First-principles data

Sm2TiN3 (P-3m1) | PBE | formation energy from the elements -1.39 eV/atom
CrFeAs (Pnma) | r2SCAN | net magnetic moment μ 0.34 Bohr magnetons per atom
AgSi2P3 (Cc) | r2SCAN | calculated minimum direct energy gap 0.45 eV
La2CdMnO6 (P2_1/c) | PBE | net magnetic moment μ 0.00 Bohr magnetons per atom
Li3Ni9BC2 (P-62m) | r2SCAN | cell volume per atom 9.9 Å³/atom
Ho5Pd2Bi (I4/mcm) | r2SCAN | crystallographic density D_x 10.14 g/cm3 | formation energy ΔE_cp relative to the most competing phases 0 meV/atom | total density of states (TDOS) at E_F 0.69 per eV per atom
Ac3SbSe2 (P6_3/mmc) | r²SCAN+rVV10 | net magnetic moment μ 0.00 Bohr magnetons per atom
CsPtAlO4 (Pmmn) | r²SCAN+rVV10 | shear modulus 34 GPa | elastic modulus 90 GPa
ScCr3S6 (R-3) | r²SCAN+rVV10 | crystallographic density D_x 3.61 g/cm3 | energy of cohesion 4.72 eV/atom
LiSrCaAu (F-43m) | r2SCAN | cell volume per atom 27.6 Å³/atom
Sr2MnO4 (I4/mmm) | r2SCAN | cell volume per atom 12.8 Å³/atom [experimental value: volume = 12.80 Å³/atom (diffraction)]
RhNbO4 (Cmcm) | HSE06 | calculated bandgap 1.41 eV